r²SCAN predicts that tetragonal CaNi2Si2 (calcium nickel silicide) (space group I4/mmm, no. 139) has a bulk modulus of 114 GPa.

r²SCAN predicts that triclinic BaNbF6 (barium niobium fluoride) (space group P-1, no. 2) has a bulk modulus of 41 GPa.

r²SCAN predicts that orthorhombic Dy2Rh3Ge5 (dysprosium rhodium germanide) (space group Ibam, no. 72) has a bulk modulus of 139 GPa.

r²SCAN predicts that orthorhombic Pt-Au-Zn compound Pt6AuZn5 (space group Immm, no. 71) has a bulk modulus of 198 GPa.

r²SCAN gives cubic Mn2RuSi (manganese ruthenium silicide) (space group F-43m, no. 216) a bulk modulus of 150 GPa.

r²SCAN gives tetragonal Cs2KPdF6 (cesium potassium palladium fluoride) (space group I4/mmm, no. 139) a bulk modulus of 38 GPa.

r²SCAN predicts that tetragonal Ni-Pt-Zn compound NiPtZn2 (space group P4/mmm, no. 123) has a bulk modulus of 182 GPa.

r²SCAN gives ZrV2O7 (space group Pa-3) a bulk modulus of 77 GPa. In the lab, ZrV2O7 (Pa-3) shows a bulk modulus of 17 GPa (high-pressure synchrotron X-ray powder diffraction).

r²SCAN predicts that hexagonal LaPt2B (lanthanum platinum boride) (space group P6_222, no. 180) has a bulk modulus of 136 GPa.

r²SCAN gives Zr5Ni4Al (space group P4/m) a bulk modulus of 140 GPa.

r2SCAN+U predicts that CoMn4O8 (space group C2/m) has a bulk modulus of 110 GPa.

r²SCAN predicts that monoclinic Y4ZnPSe2 (space group P2/m, no. 10) has a bulk modulus of 74 GPa.

r²SCAN predicts that tetragonal YPt2GeSi (space group P4/nmm, no. 129) has a bulk modulus of 153 GPa.

r2SCAN+U gives triclinic Zn2Fe(PO4)2 (space group P-1, no. 2) a bulk modulus of 120 GPa.

r²SCAN gives tetragonal Ta-Ni-Ir-Zn compound TaNiIrZn (space group I-4m2, no. 119) a bulk modulus of 240 GPa.

r²SCAN predicts that orthorhombic MnGeO (space group Pmn2_1, no. 31) has a bulk modulus of 92 GPa.